DFT results

| Crystal | Space group | Case | Theory | Remark | Result | measured |
|---|---|---|---|---|---|---|
| Ti2NbCN2 | Imm2 | (010) surface, 4.3 Å film | r²SCAN | - | average nearest-neighbor distance ⟨d<sub>NN</sub>⟩ 2.075 Å; z<sub>max</sub> − z<sub>min</sub> of the slab's atomic positions 2.374 Å; minimum distance between any two atoms 2.049 Å | - |
| As<sub>2</sub>Sb<sub>2</sub>S<sub>3</sub>Te<sub>3</sub>(010) surface | C2/m | 8.0 Å thick film | GGA-PBE | - | γ<sub>surf</sub> 0.08 J m-2 | - |
| HfZr<sub>3</sub>CN<sub>3</sub> | Pmmm | substitutional W on the Hf site (W<sub>Hf</sub>), site fraction 1/4 | r2SCAN+SOC | - | N(E) within ~0.4 eV of E<sub>F</sub> 0.268 states/eV per atom | - |
| Li<sub>2</sub>Sn<sub>5</sub> | P4/mbm | - | PET-OMAD-S (machine-learned potential) | - | volume per atom 22.9 Å³/atom | volume 23.56 Å³/atom (diffraction) |
| Cu2FeSSe2 | P3m1 | neutral Se vacancy (site 2 of 4), 36-atom cell | RPBE | - | N(E) within ~0.4 eV of E<sub>F</sub> 0.579 states/eV per atom; near-E<sub>F</sub> spin polarization -2.63 %; net magnetic moment of the simulation cell (spin only) 10.28 μ_B; largest local spin magnetic moment μ<sub>spin</sub> 2.612 μ_B | - |
| Ge3Si3N8 | Imm2 | B substituting for Si (6-fold site), 1 in 6 | GGA-PBE | - | net magnetic moment of the simulation cell (spin only) 0.998 μ_B; largest local spin magnetic moment μ<sub>spin</sub> 0.282 μ_B | - |
| Cu<sub>2</sub>InAlO<sub>4</sub> | P-3m1 | - | GGA-PBEsol | - | unit-cell parameter a 3.068 Å; c-axis lattice parameter 11.58 Å | - |
| antifluorite disodium selenide(110) surface | Fm-3m | 4.8 Å thick film | r²SCAN | - | calculated band gap 2.65 eV | - |
| HfSn | R-3m | (11-20) surface, 8.0 Å film | GGA-PBEsol | - | N(E) within ~0.2 eV of E<sub>F</sub> 0.521 states/eV per atom | - |
| zinc-blende ZnS | F-43m | In substituting for Zn, 1 in 16 | LDA | - | substitution energy E<sub>sub</sub> 2.02 eV | - |
| TiTaCN(11-20) surface | R3m | 7.7 Å thick film | r²SCAN | - | N(E) within ~0.2 eV of E<sub>F</sub> 0.363 states/eV per atom | - |
| Mo<sub>3</sub>CrN<sub>4</sub>(11-20) surface | P-6m2 | 5.6 Å thick film | r²SCAN | doubtful | N(E) within ~0.2 eV of E<sub>F</sub> 0.523 states/eV per atom | - |
| GaAlP2 | P-4m2 | - | GGA-PBE | - | unit-cell parameter a 3.894 Å; c-axis lattice parameter 5.498 Å | - |
| W3MoSi8 | Cmmm | (010) surface, 11.8 Å film | r²SCAN | - | N(E) within ~0.2 eV of E<sub>F</sub> 0.349 states/eV per atom | - |
| Sr<sub>2</sub>TiRuO<sub>6</sub> | P4/mmm | substitutional N on the O site (N<sub>O</sub>) (next to 2 Ru), 8.33% N substitution | AM05 | - | N(E) within ~0.4 eV of E<sub>F</sub> 0.155 states/eV per atom | - |
| Sb4SSe2Te3 | Cm | sheet, 1 layer | HSEsol | - | calculated band gap 1.06 eV | - |